Calculated properties

As measured, PtCe (Cmcm) has a = 3.884, b = 10.845, c = 4.516 Å (diffraction, on the paper's own axes).
Q: What does RPBE give for PtCe in Cmcm?
A: The unit cell dimension a is 3.899 Å, the lattice constant b is 11.258 Å and the c is 4.441 Å.

In experiments on Mo2Hf (Fd-3m), a = 7.56 Å (C15 Cu2Mg type).
Q: What does r2SCANh give for Mo2Hf in Fd-3m?
A: The unit cell dimension a is 7.534 Å.

As measured, Ga3Nb5 (I4/mcm) has a = 10.301, c = 5.06 Å (diffraction structure refinement).
Task: estimate the PBE+D3 result for Ga3Nb5 in I4/mcm.
Answer: unit cell dimension a 10.241 Å and c 5.014 Å

Experiment gives Mn3B4 (Immm) a = 2.96, b = 3.032, c = 12.86 Å (diffraction, on the paper's own axes).
Q: What does SCAN give for Mn3B4 in Immm?
A: The unit cell dimension a is 2.936 Å, the lattice constant b is 3.005 Å and the c is 12.822 Å.

Experiment gives PbCsI3 (Pnma) a = 10.434, b = 4.79, c = 17.761 Å (293 K, diffraction, on the paper's own axes).
Q: What does DFT (PBE) give for yellow-phase PbCsI3?
A: The unit cell dimension a is 10.892 Å, the lattice constant b is 4.890 Å and the c is 18.203 Å.

As measured, Ta2MgBa3O9 (P-3m1) has a = 5.774, c = 7.094 Å (1:2 ordered hexagonal perovskite).
Q: What does DFT (r2SCAN) give for 1:2 ordered perovskite Ta2MgBa3O9?
A: The unit cell dimension a is 5.781 Å and the c is 7.102 Å.

Experimentally, LuC2 (I4/mmm) has a = 3.563, c = 5.964 Å (diffraction).
Q: What does rev-vdW-DF2 give for CaC2-type LuC2?
A: The unit cell dimension a is 3.546 Å and the c is 6.030 Å.

Measurements on YbB6 (Pm-3m) find a = 4.143 Å (CaB6 type).
Q: What does HSE06+D3 give for YbB6 in Pm-3m?
A: The unit cell dimension a is 4.093 Å.

Q: What does RPBE give for Rb2Zn3Se4O12 in P21/c?
A: The unit cell dimension a is 14.548 Å, the lattice constant b is 7.753 Å, the c is 15.549 Å and the unit-cell angle β is 95.12 °.

Task: estimate the r2SCAN+D3 result for V2Ag4O7 in Pbca.
Answer: unit cell dimension a 10.857 Å, lattice constant b 13.623 Å and c 18.556 Å

In the lab, MgCs2Ge3Se8 (P212121) shows a = 7.663, b = 12.724, c = 17.772 Å (293 K, diffraction, on the paper's own axes).
Q: What does revPBE give for MgCs2Ge3Se8 in P212121 (remark: it relaxed far from the starting structure)?
A: The unit cell dimension a is 7.963 Å, the lattice constant b is 14.967 Å and the c is 18.371 Å.

Experiment gives Pb (Fm-3m) a = 4.95 Å (fcc (A1), 293 K, 99.99% purity, X-ray diffraction).
Q: What does DFT (PBE) give for Pb in Fm-3m?
A: The unit cell dimension a is 5.041 Å.

As measured, Pd2Si (P-62m) has a = 6.496 Å (Fe2P type (C22), Pd-rich limit).
Q: What does revPBE+D3 give for Pd2Si in P-62m?
A: The unit cell dimension a is 6.450 Å and the c is 3.396 Å.

Experimentally, AlMo3 (Pm-3n) has a = 4.95 Å (A15).
Task: estimate the RPBE result for A15 AlMo3.
Answer: unit cell dimension a 4.991 Å

Measurements on Mo4Y2O15 (P21/c) find a = 6.811, b = 9.583, c = 10.512 Å (monoclinic, single crystal, 293 K, single-crystal X-ray diffraction, on the paper's own axes).
Task: estimate the PBE0 result for Mo4Y2O15 in P21/c.
Answer: unit cell dimension a 6.910 Å, lattice constant b 9.575 Å, c 10.635 Å and unit-cell angle β 104.82 °

Task: estimate the MS2 result for Rb2In2(Te4O10)(TeO3)2 in P-1.
Answer: unit cell dimension a 5.783 Å, lattice constant b 7.645 Å, c 11.134 Å, α 78.78 °, unit-cell angle β 89.57 ° and lattice angle γ 72.10 °